DFT results

| formula | space group | case | method | remark | result | measured |
|---|---|---|---|---|---|---|
| Pb2ZrHfO6 | P4mm | - | DFT-PBE | - | crystallographic density D_x 8.791 g/cc; mean NN distance 2.148 Å; unit-cell parameter a 5.878 Å; lattice constant c 4.265 Å; average first-shell bond length around the Hf site 1.991 Å | - |
| zinc blende ClCu | F-43m, cubic | uniaxially strained by +4.5% along [110] | DFT-PBEsol | without LO-TO splitting | top zone-centre optical mode 175 cm^-1 | unstrained ClCu (F-43m): highest zone-centre phonon = 173 cm⁻¹ (single crystal, 80 K, Raman) |